Task: estimate the HISS+SOC result for Mg2ZnC3N6 (C2/m) (at 16 GPa).
Answer: calculated minimum direct band gap 5.683 eV

Q: What does HSE06 give for Pd<sub>4</sub>PtNiMg<sub>6</sub> (I4/mmm)?
A: The ΔE<sub>f</sub> is -0.78 eV atom⁻¹.

Task: estimate the HISS result for CdSiN2 (I-42d) (at 15 GPa).
Answer: calculated bandgap energy 4.23 eV

Q: What does HSE06 give for SnGeSeTe (R3m)?
A: The calculated bandgap energy is 0.65 eV.

Task: estimate the HSE06 result for Ga<sub>3</sub>La<sub>2</sub>Ca (P4/mmm).
Answer: incompressibility 49 GPa

Task: estimate the HSE06 result for GaPt<sub>3</sub>Ba<sub>2</sub> (Pmm2) (remark: without LO-TO splitting).
Answer: highest-frequency Γ mode without LO–TO splitting 219 1/cm

Task: estimate the PBEsol result for NbAlBa<sub>2</sub>O<sub>6</sub> (Fm-3m).
Answer: ε<sub>s</sub> 26.4

Task: estimate the PBEsol result for NaTaAs2 (I-42d).
Answer: ΔE<sub>f</sub> 0.00 eV atom⁻¹

Q: What does WC give for ZrTl<sub>2</sub>Cl<sub>4</sub>I<sub>2</sub> (C2/m)?
A: The electron effective mass m* is 1.66 m_0.

Task: estimate the LDA result for WTa<sub>3</sub>Si<sub>2</sub> (Fmm2).
Answer: calculated bandgap energy 0.00 eV

Q: What does OFR2 give for Pd<sub>3</sub>Ga<sub>3</sub>Nb<sub>2</sub> (C222)?
A: The average DOS within approximately ±0.4 eV of the Fermi level is 0.740 states/eV per atom.

Task: estimate the r2SCAN result for AlGaBP<sub>3</sub> (C222<sub>1</sub>).
Answer: calculated minimum direct band gap 1.669 eV

Q: What does r2SCAN give for MgAg2SnS4 (I-42m)?
A: The atomic volume is 23.9 Å³ per atom.

Q: What does rev-vdW-DF2 give for ZnCd<sub>3</sub>Sc<sub>2</sub>Mg<sub>2</sub> (P-4m2)?
A: The atomic volume is 20.0 Å³ per atom.

Q: What does PBEsol give for Lu4Si3GeO14 (Pm)?
A: The softest optical mode frequency at q = 0 (negative if unstable) is 80.10 1/cm, the average ε<sub>∞</sub> is 3.496 and the static refractive index n(0) averaged over directions is 1.870.

Q: What does PET-OMat-S (machine-learned potential) give for Ta<sub>2</sub>N (P6<sub>3</sub>/mmc)?
A: The ΔE<sub>f</sub> is -0.68 eV atom⁻¹.
Experiment gives Ta2N (phase not stated) a formation enthalpy of -65.2 kcal/mol (298 K).

Task: estimate the LDA result for CdZn4SeTe4 (R3m).
Answer: atomic volume 26.8 Å³ per atom

Q: What does OFR2 give for Al<sub>2</sub>In (R-3m)?
A: The atomic volume is 22.7 Å³ per atom.

Q: What does PBEsol give for Sn<sub>2</sub>TiMg<sub>5</sub> (C222)?
A: The isotropic aggregate V<sub>P</sub> is 4.891 km/s, the polycrystalline transverse sound velocity is 2.774 km/s and the Debye temperature from elastic constants is 333.5 K.

Q: What does r2SCAN give for CuS (P4<sub>2</sub>/mmc)?
A: The lattice parameter a is 3.445 Å, the lattice parameter c is 6.016 Å, the ρ is 4.448 g cm⁻³, the avg. NN distance r<sub>NN</sub> is 2.287 Å and the average nearest-neighbor distance around S (CN = 4) is 2.287 Å.
In the lab, CuS (covellite, P63/mmc) shows a density of 4.681 g/cm³.

Q: What does HISS give for Al<sub>5</sub>P<sub>2</sub>AsN<sub>2</sub> (I-4m2)?
A: The calculated minimum direct band gap is 2.829 eV, the directionally averaged hole effective mass (harmonic mean) is 0.443 m_0, the Hill shear modulus is 71.23 GPa, the Young's modulus E in the Hill approximation is 180.0 GPa, the single-crystal elastic constant C11 is 234.9 GPa and the single-crystal elastic constant C12 is 74.63 GPa.

Q: What does r2SCAN give for HfGeN2O (I4mm)?
A: The atomic volume is 15.2 Å³ per atom.

Task: estimate the r2SCAN result for NiAs-type MgTe (P63/mmc) (+3% shear strain between [1-100] and [11-20]).
Answer: calculated minimum direct band gap 2.736 eV
Measurements on unstrained MgTe (F-43m) find a band gap of 3.67 eV (2 K).

Q: What does HSEsol give for Zr2In (I4/mmm)?
A: The softest optical mode frequency at q = 0 (negative if unstable) is 110.4 1/cm.